Simulation summary

* zinc selenide (ZnSe): DFT-PBEsol average volume per atom 22.4 Å^3/atom; vs expt.: volume = 22.55 Å³/atom (diffraction)
* TiNi2Zr (space group Fm-3m): DFT (LDA) enthalpy of formation -0.35 eV per atom
* Zr<sub>2</sub>NbCN<sub>2</sub> (space group I4mm, #107): DFT-PBEsol (remark: without LO-TO splitting) highest Γ-point phonon frequency 605 1/cm
* Nb<sub>2</sub>AlC MAX phase, +2.4% uniaxial strain parallel to [0001]: DFT (LDA) density of states within about 0.2 eV of the Fermi energy 0.402 states/eV per atom